r²SCAN run on O₆Pb₂TiZr [Pmm2, no. 25] finished: maximum first-shell O–neighbour separation r_max = 2.118 angstrom
DFT-LDA run on HfS₈TaV₂ [P2/m, no. 10] finished: spin polarization near E_F = 25.12 %, maximum spin magnetic moment on a single atom = 0.713 Bohr magnetons
r²SCAN+rVV10 run on NbS₇SeW₃ [P3m1, no. 156] finished: calculated band gap E_g = 0.00 eV
MACE-MPA-0 (machine-learned potential) run on dhcp Al [P63/mmc] (remark: without LO-TO splitting) finished: maximum zone-center phonon frequency (no LO-TO splitting) = 245 cm^-1
CHGNet 0.3.0 (machine-learned potential) run on InLiS₄Zn₂ [I4̄2m, no. 121], at 0.5 gigapascals finished: volume = 21.4 Å³ per atom
DFT-LDA run on Ge2V2Te5 [P-3m1] (remark: doubtful: it includes the strain energy of another functional's geometry) finished: formation energy per atom = 0.00 eV/atom
GGA-PBE run on CdIn₂O₆Si [P4/mmm, no. 123], at 16 gigapascals finished: volume = 11.1 Å³ per atom
DFT-LDA run on AlCu [Pm3̄m, no. 221] finished: calculated band gap E_g = 0.00 eV; vs measured: AlCu (body-centered orthorhombic): band gap = 0 eV (metallic, no gap)
HSE run on AlInN₂ [P3m1, no. 156], uniaxial [0001] strain of -1.5% finished: calculated E_g (direct) = 1.837 eV; vs measured: Al0.5In0.5N (alloy, wurtzite, P63mc): optical gap = 2.56 eV (film, sputtered on sapphire, degenerate n-type 10^20-10^21 cm-3, Burstein-Moss shifted)
GGA-PBE run on ScTeCl, sheet (remark: doubtful) finished: E_vac − E_CBM = 3.84 eV
GGA-PBEsol run on Co₅Ir [Cmmm, no. 65] finished: net magnetic moment μ = 1.32 μB per atom
PET-OMat-S (machine-learned potential) run on As₃Ga₄N [I4̄2m, no. 121] finished: volume = 20.0 Å³ per atom
GGA-PBE run on NbSiC2 [P-4m2] finished: elastic modulus C13 = 141.9 GPa, elastic modulus C33 = 300.2 GPa, elastic modulus C44 = 59.89 GPa
r²SCAN+D3(BJ) run on Al₂Ga₆S₂Se₃Te₃ [Pm, no. 6], at 1.5 gigapascals finished: calculated band gap E_g = 1.03 eV
GGA-PBEsol run on CdCl₆HgK₂ [P4/mmm, no. 123] finished: volume = 28.1 Å³ per atom
GGA-PBE run on Al₂CdGeO₆ [R3, no. 146] finished: volume = 10.0 Å³ per atom
CHGNet 0.3.0+D3(BJ) (machine-learned potential) run on O₆SnSr₂Ti [P4/mmm, no. 123] finished: volume = 12.9 Å³ per atom
revPBE run on DyPtBi [F-43m] (remark: not the ground state) finished: D(E) averaged from about 0.2 eV below to about 0.2 eV above E_F = 5.341 states/eV per atom, mean magnitude of the group velocity on the Fermi surface = 0.287 10⁵ m/s, spin polarization near E_F = -96.64 %, maximum spin magnetic moment on a single atom = 4.772 Bohr magnetons
PET-MAD-S 1.6 (machine-learned potential) run on Ge₂SiSn [P4̄m2, no. 115] finished: volume = 24.9 Å³ per atom
GGA-PBEsol run on IrCoNi2Si4 [Pm] finished: volume = 12.4 Å³ per atom
PBE0@PBE run on Al2PAs [R3m], -0.5% biaxial strain in the (0001) plane finished: calculated E_g (direct) = 3.633 eV
HSE06@PBE run on cassiterite (O₂Sn) finished: calculated band gap E_g = 2.72 eV; vs measured: band gap = 3.6 eV (bulk)
LDA (VWN) run on CePd₂Si₂ [I4/mmm, no. 139] finished: net magnetic moment μ = 0.01 μB per atom
GGA-PBE run on Ba₂O₆PbSn [P4/mmm, no. 123] (remark: doubtful) finished: D(E) averaged from about 0.2 eV below to about 0.2 eV above E_F = 0.050 states/eV per atom
PET-OMat-S (machine-learned potential) run on NbO₂ [I4₁/amd, no. 141], -3% (001) biaxial strain finished: volume = 11.8 Å³ per atom; vs measured: unstrained NbO2 (I41/a): volume = 11.59 Å³/atom (diffraction)
rev-vdW-DF2 run on NSbSiSn [P3m1, no. 156], at 6 gigapascals finished: length of lattice vector a = 3.617 angstrom, cell length c = 7.675 angstrom, density = 5.395 g cm⁻³, average nearest-neighbor distance ⟨d_NN⟩ = 2.083 angstrom, shortest Sn–X distance (X in the first shell) = 2.322 angstrom, maximum first-shell Sn–neighbour separation r_max = 2.322 angstrom
PBE+U run on Cu₂La₂O₁₀V₃ [I4/mmm, no. 139] finished: length of lattice vector a = 3.945 angstrom, cell length c = 25.77 angstrom
RPBE run on Al₂Ga₂InSb₅ [Cm, no. 8] finished: m_e* = 0.03 mₑ
GGA-PBEsol run on GaN₂Sc [P3m1, no. 156], lattice fixed to that of ScAlN₂ finished: calculated E_g (direct) = 2.384 eV
rev-vdW-DF2 run on Bi₂O₃ [Fd3̄m, no. 227], +1% biaxial strain parallel to (111), zero out-of-plane strain finished: calculated E_g (direct) = 2.490 eV; vs measured: unstrained Bi2O3 (β, tetragonal, P-421c): band gap = 2.58 eV
GFN1-xTB (tight binding) run on HfN₄Ti₃ [R3̄m, no. 166], uniaxial [0001] strain of -1% finished: elastic strain energy = 0.868 meV atom⁻¹, uniaxial stress (tension positive) = -2.913 GPa
SevenNet-0 (machine-learned potential) run on Nb6Zn7 [R-3m], -3% biaxial strain in the (0001) plane finished: elastic strain energy = 14.73 meV atom⁻¹, ⟨σ_∥⟩ (tension positive) = -5.218 GPa